First-principles data

Within HSE06, the (100) surface of calcium rhodium gallium silicide CaRh2GaSi (I4mm) (thickness t = 6.2 Å) is found to have a density of states within about 0.2 eV of the Fermi level of 0.532 states/eV per atom.
Within r2SCAN, the nickel platinum silicide Ni3Pt5Si4 (I-42m) is found to have a density of states within about 0.4 eV of the Fermi level of 0.380 states/eV per atom, a shear modulus (Hill average) of 48.62 GPa, a Young's modulus (Hill average) of 135.4 GPa, an energy of mixing from Pt2Si and Ni2Si in the I4/mmm structure of -22.95 meV/atom, a Poisson's ratio (Hill average) of 0.393 and a longitudinal speed of sound in a polycrystal of 4.741 km/s.
Within OFR2, Ag4Al3 intermetallic (C2/m) (remark: doubtful: it includes the strain energy of another functional's geometry) is found to have a formation energy of -0.05 eV/atom.
Within MS0, the (100) surface of TiWO3 (C2/m) (10.4 Å film) (remark: doubtful: it includes the strain energy of another functional's geometry) is found to have a surface energy of 1.27 J/m2.
The (001) surface of calcium molybdenum nitride Ca2MoN3 (P-1) (thickness t = 11.8 Å) was studied in MACE-MPA-0+D3(BJ) (machine-learned potential), where its surface energy equals 1.09 J/m2.
A neutral zirconium-on-magnesium antisite (ZrMg) in MgZr3Ti2 intermetallic (P4/mmm) (periodic cell with 24 atoms) was studied in PBEsol, where its density of states within about 0.4 eV of the Fermi level equals 1.263 states/eV per atom.
Within DD-RSH-CAM, BiClO2Sr (P2_1/m) is found to have a calculated widest gap near the Fermi level of 5.970 eV and a calculated gap between filled and empty levels of 5.970 eV. When BiClO2Sr (Cmcm) is measured, the band gap is 3.5 eV (powder).
Within HSE06, titanium substituting for tin (TiSn) in Cu3Au-type Pd3Sn (1/8 substitution) (remark: doubtful: it includes the strain energy of another functional's geometry) is found to have a substitution energy of -0.41 eV.
Within HSE06, pyrite IrS2 is found to have a calculated band gap of 0.00 eV. In the lab, IrS2 (Pnma) shows an optical gap of 0.9 eV (300 K, direct).
Within r2SCAN, the (100) surface of CaNi2SiAs (I4mm) (7.9 Å film) is found to have a density of states within about 0.2 eV of the Fermi level of 0.555 states/eV per atom.
SrPtCu4 intermetallic (P-6m2) was studied in r2SCAN, where its density of states within about 0.4 eV of the Fermi level equals 0.279 states/eV per atom.
Within HSE06, the barium platinum oxide BaPtO3 (C2/m) is found to have a calculated band gap of 3.50 eV.
The (110) surface of WMo2Cr (P4mm) (8.7 Å film) was studied in LDA, where its calculated band gap equals 0.00 eV.
A neutral vacant copper site (VCu) in lithium copper oxide Li5CuO4 (C2/m) (40-atom simulation cell, with respect to the elemental phases) was studied in r²SCAN+rVV10, where its formation energy equals 5.73 eV.
The (100) surface of hafnium vanadium nitride Hf4VN4 (I4/m) (thickness t = 6.9 Å) was studied in HSE06, where its density of states within about 0.2 eV of the Fermi level equals 0.300 states/eV per atom.
A neutral vacant barium site (VBa) (18-fold site) in Ba3In3Ga2 intermetallic (P6_3/mmc) (periodic cell with 32 atoms) was studied in HSE06, where its density of states within about 0.4 eV of the Fermi level equals 0.467 states/eV per atom.